At the r2SCAN meta-GGA level, Sc2InGaN4 (space group Amm2, #38) ([100] axis strained uniaxially by -3.6%) shows a volume of 13.8 Å³ per atom.
According to r2SCAN meta-GGA, CsNaMnTe2 (space group I-4m2) has a volume of 36.0 Å³ per atom.
According to vdW-DF3-opt1, Ba3As2Bi (space group P-62m, #189) (remark: doubtful: the gap is so narrow that the bands may be crossed or inverted) has a calculated smallest direct gap of 0.307 eV.
According to DFT (PBEsol), TaTiGe2Si2 (space group C2/m) has a longitudinal speed of sound in a polycrystal of 6.087 km/s, a transverse speed of sound in a polycrystal of 3.658 km/s and an elastic Debye temperature of 488.1 K.
According to PET-OMat-S (machine-learned potential), InAlB2P4 (space group Pm) (remark: without LO-TO splitting) has a highest zone-center phonon frequency of 708 cm⁻¹.
At the rigid-ion Morse (force field) level, BaCaO2 (space group P4/mmm) shows a volume of 17.5 Å³ per atom.
At the MACE-MPA-0 (machine-learned potential) level, Mg5TiGa2 (space group C222, #21) shows a bulk modulus of 52 GPa.
At the DFT (PBEsol) level, Sn5SSe2Te2 (space group R-3m) shows a volume of 27.5 Å³ per atom.
At the DFT (PBEsol) level, Li2CaMgBr4Cl2 (space group P1) (+1% uniaxial strain along [010]) shows a lowest optical phonon at the zone centre (negative if imaginary) of 54.46 cm⁻¹, a mean electronic relative permittivity of 3.330 and a long-wavelength refractive index (mean over directions) of 1.825.
At the r2SCAN meta-GGA level, Ba6InGaO10 (space group I-42m, #121) (biaxially strained by +1.5% in the (001) plane) shows a volume of 18.0 Å³ per atom.
According to SevenNet-l3i5 (machine-learned potential), CaCu2AgZn2 (space group P-3m1, #164) has a formation energy of -0.14 eV per atom.
At the TPSS level, AuGaSe2 (space group P4_2/m, #84) (biaxially strained by -1% in the (110) plane) shows a calculated band gap of 2.51 eV.
At the DFT (PBEsol) level, In4N2PAs (space group Pm, #6) shows a lowest optical phonon at the zone centre (negative if imaginary) of 37.08 cm⁻¹.
According to r2SCAN+D4, BaMg2P2O8 (space group P-3, #147) has a calculated band gap of 5.53 eV.
At the HSE06 hybrid DFT level, TaNbAsBi (space group Pc, #7) shows a formation energy of -0.11 eV per atom.
At the DFT (PBEsol) level, Cr2Ru3Ir3 (space group Fmmm, #69) shows a Poisson's ratio (Hill average) of 0.245, a longitudinal speed of sound in a polycrystal of 6.253 km/s, a transverse speed of sound in a polycrystal of 3.634 km/s and an elastic Debye temperature of 508.1 K.
According to DFT (PBEsol), Ti4C5 (space group I4/m, #87) has a density of states within about 0.2 eV of the Fermi level of 0.376 states/eV per atom.
According to DFT (PBEsol), mercury selenide (HgSe) (space group P4_2/mnm, #136) has a volume of 30.4 Å³ per atom. Experimentally, HgSe (F-43m) has a volume of 27.98 Å³/atom (diffraction).
According to r2SCAN+rVV10, ZrSnS3Te (space group P3m1) has a formation energy of -1.06 eV per atom.
According to PET-OMat-S+D3(BJ) (machine-learned potential), Sc6InAlN8 (space group R3m, #160) has a bulk modulus of 201 GPa.
According to PBEsol on HSE06 bands + SOC, ordered Ga0.5Al0.5N (space group P4/mmm, #123) (biaxially strained by +2% in the (100) plane) has an electron mobility at 300 K (mean over directions) of 865.3 cm²/(V s), an electron mobility at 300 K (in the strained plane, on average) of 892.6 cm²/(V s) and an electron mobility at 300 K (normal to the strained plane) of 810.7 cm²/(V s). When Ga0.5Al0.5N (alloy, P63mc) is measured, the electron mobility is 33.6 cm²/(V s) (film, doped, 1.4e+18 carriers per cm³, 295 K, Hall mobility, van der Pauw Hall effect).
According to DFT (PBEsol), Be5Hf (space group P6/mmm) has a formation energy of -0.23 eV per atom.
At the r2SCAN meta-GGA level, Sc5InAlN7 (space group R3m, #160) (remark: without LO-TO splitting) shows a highest zone-center phonon frequency of 701 cm⁻¹.
At the HSE06 hybrid DFT level, yttrium diboride (YB2) (space group I4/mmm, #139) shows a density of states within about 0.2 eV of the Fermi level of 0.450 states/eV per atom and a mean Fermi velocity of 6.292 10⁵ m/s.
According to r2SCAN+D3(BJ)-ATM, Ag2AlF5 (space group Immm, #71) has a static dielectric constant of 6.7.
According to HSE06+BSE, lithium calcium borate (LiCaBO3) (space group P-1, #2) has a binding energy of the lowest direct exciton of 0.954 eV and a refractive index at 589 nm with excitons of 1.745.
At the r2SCAN+D3(BJ)-ATM level, RbIF6 (space group R-3) (on the lattice of CsIF6) shows a lowest optical phonon at the zone centre (negative if imaginary) of -83.52 cm⁻¹, a mean electronic relative permittivity of 2.219, a long-wavelength refractive index (mean over directions) of 1.490 and a birefringence (extraordinary less ordinary index) of 0.022.
According to MS2, ScZrRuPt (space group F-43m, #216) (biaxially strained by +1% in the (001) plane) has a density of states within about 0.2 eV of the Fermi level of 0.679 states/eV per atom, a mean Fermi velocity of 4.534 10⁵ m/s and a mean in-plane stress, positive in tension of -0.352 GPa.
According to HSE06 hybrid DFT, ZnAlPSe (space group R3m, #160) (remark: without LO-TO splitting) has a highest zone-center phonon frequency of 438 cm⁻¹.
At the r2SCAN meta-GGA level, Sn7STe6 (space group R-3m, #166) shows a density of 6.218 g/cm³, a mean distance to the nearest neighbour of 3.128 Å, a lattice constant a of 4.451 Å, a lattice constant c of 76.03 Å and a mean distance from the Sn site to its 6 nearest neighbours of 3.146 Å.
According to GFN1-xTB (tight binding), Ga4NP2As (space group I-42m, #121) (shear strain of +1.8% between the [110] and [001] directions) has a lowest optical phonon at the zone centre (negative if imaginary) of 86.51 cm⁻¹.
According to r2SCAN+rVV10, PtIrSi (space group P4/nmm, #129) (using the PtNiSi cell parameters) has a calculated band gap of 0.00 eV.